First-principles data

Task: estimate the r²SCAN+D3 result for SrIrN [P4/mmm].
Answer: magnetic moment 0.00 μB per atom

Task: estimate the DFT-HSE06 result for KTaSe₂ [P6̄m2].
Answer: calculated minimum direct band gap 1.52 eV and calculated density 7.00 g/cm3

Q: What does DFT-r2SCAN give for TaNbSn [Cmcm]?
A: The calculated density is 11.40 g/cm3, the E_compound − E_competing phases is 34 meV atom⁻¹, the E_coh per atom is 5.95 eV per atom and the density of states at the Fermi energy is 0.38 per eV per atom.

Q: What does r²SCAN+rVV10 give for double perovskite Ba₂MgTeO₆?
A: The electron effective mass is 0.38 mₑ.

Task: estimate the HSE06 with spin-orbit coupling result for GeCl [P6₃/mmc].
Answer: difference between the direct and fundamental band gaps (HSE06+SOC) 0.00 eV and SOC-induced band gap narrowing (HSE06) 0.09 eV

Task: estimate the DFT-r2SCAN result for CsCuZrS₃ [Cmcm].
Answer: volume per atom 24.1 Å3/atom

Q: What does DFT-r2SCAN give for BiHB₂O₅ [P1]?
A: The calculated density is 6.03 g/cm3, the E_compound − E_competing phases is 47 meV atom⁻¹ and the E_coh per atom is 5.43 eV per atom.

Q: What does DFT-PBEsol give for PrPaB₄C₄ [P4/m]?
A: The isochoric thermal pressure coefficient γ_V at room temperature calculated with PBEsol is 2.68 MPa/K and the abs(mean α_L) (PBEsol, 300 K) is 4.9 ×10⁻⁶ K⁻¹.

Q: What does DFT-r2SCAN give for cubic perovskite AgMgF3 [Pm-3m]?
A: The magnetic moment is 0.00 μB per atom.

Task: estimate the DFT-PBEsol result for SrAu₂ [P6/mmm] (wavelength: 633, thickness: 10).
Answer: minimum plasma frequency over polarization directions 4.20 eV, transparency bandwidth above the lowest plasmon energy 0.00 eV, reflectance R at λ = 633 nm 48 %, localised surface plasmon Q factor (−ε_1/ε_2) for 633 nm light 0.43, CIE 1976 lightness (L*) 76 and redness (a*) -9

Task: estimate the r²SCAN+rVV10 result for La3AlBr3 [Pm-3m].
Answer: calculated density 4.89 g/cm3, E_compound − E_competing phases 2 meV atom⁻¹, E_coh per atom 4.48 eV per atom and density of states at the Fermi energy 0.22 per eV per atom

Task: estimate the r²SCAN+rVV10 result for Th₂Al [I4/mcm].
Answer: ω_p,max 4.92 eV and maximum-to-median ratio of the three principal plasma frequencies 1.4

Q: What does r²SCAN, averaged at 300 K give for CaLa2SnO6 [R-3]?
A: The ⟨m_h*⟩ is 1.48 mₑ.

Q: What does DFT-r2SCAN give for Pd5Ga3 [Cmmm]?
A: The volume per atom is 14.6 Å3/atom.
As measured, Pd5Ga3 (Pbam) has a volume of 14.35 Å³/atom (diffraction).

Q: What does DFT-r2SCAN give for KMgAs [P4/nmm]?
A: The volume per atom is 26.8 Å3/atom.

Q: What does DFT-r2SCAN give for KNaSn₂I₆ [R3]?
A: The calculated minimum direct band gap is 1.61 eV.

Task: estimate the DFT-r2SCAN result for LuYRh₂ [Amm2].
Answer: E_form -0.83 eV per atom

Q: What does r²SCAN+rVV10 give for Al₂TeO₆ [P312]?
A: The calculated density is 5.38 g/cm3 and the E_coh per atom is 5.34 eV per atom.

Q: What does DFT-PBEsol give for La₂Lu₃Pd₂Ag₂ [I4/mmm]?
A: The lowest zone-center optical phonon frequency is 31 1/cm, the highest zone-centre vibrational wavenumber excluding the longitudinal-optical (LO) shift is 134 1/cm and the vibrational frequency of lanthanum moving in phase with its own copies is 67 1/cm.

Q: What does r²SCAN+rVV10 give for AcAuBi₂ [P4/nmm]?
A: The volume per atom is 29.5 Å3/atom.

Task: estimate the r²SCAN, averaged at 300 K result for CaSnO3 [R-3].
Answer: ⟨m_h*⟩ 3.63 mₑ

Q: What does r²SCAN+rVV10 give for Pb(PF₆)₂ [P4̄m2]?
A: The magnetic moment is 0.00 μB per atom.

Task: estimate the r²SCAN+rVV10 result for PdGe₂Se₂ [R3̄].
Answer: magnetic moment 0.00 μB per atom

Task: estimate the r²SCAN+rVV10 result for AcTeSe [P4bm].
Answer: magnetic moment 0.00 μB per atom

Q: What does r²SCAN+rVV10 give for Hf₂B₃Cl [P3̄m1]?
A: The fraction of incident solar radiation absorbed by a flat surface is 51 %, the localised surface plasmon Q factor (−ε_1/ε_2) for 633 nm light is 0.00, the reflectance R at λ = 633 nm is 50 % and the ΔR between polarizations at 633 nm is 3 points.

Q: What does r²SCAN+rVV10 give for TiIrGa [P6₃/mmc]?
A: The Ga EFG V_zz is 6.78 10²¹ V/m², the asymmetry parameter of the electric field gradient at the gallium site is 0.00, the ⁶⁹Ga NQR frequency is 14.01 MHz and the C_Q(⁶⁹Ga) is 28.02 MHz.

Q: What does DFT-r2SCAN give for marcasite-type OsP₂ [Pnnm]?
A: The volume per atom is 14.8 Å3/atom.
Experimentally, OsP2 (Pnnm) has a volume of 14.64 Å³/atom (diffraction).

Q: What does the Wannier-Mott model (on r²SCAN's masses and permittivity) give for W₂PSe₄Cl₃ [R3] (remark: by the Wannier-Mott model)?
A: The calculated binding energy of the exciton associated with the optical gap is 0.13 eV.

Task: estimate the DFT-r2SCAN result for Li₂RuSi₃ [P6₃/mmc].
Answer: magnetic moment 0.00 μB per atom

Task: estimate the DFT-r2SCAN result for Ba₂Cu₃Ag [Pmm2].
Answer: E_form -0.06 eV per atom

Q: What does DFT-r2SCAN give for K₃PtH₆ [R3̄m]?
A: The volume per atom is 17.7 Å3/atom.

Task: estimate the DFT-r2SCAN result for MgRh₂P [Fm3̄m].
Answer: calculated density 8.08 g/cm3, E_coh per atom 4.44 eV per atom and density of states at the Fermi energy 0.352 per eV per atom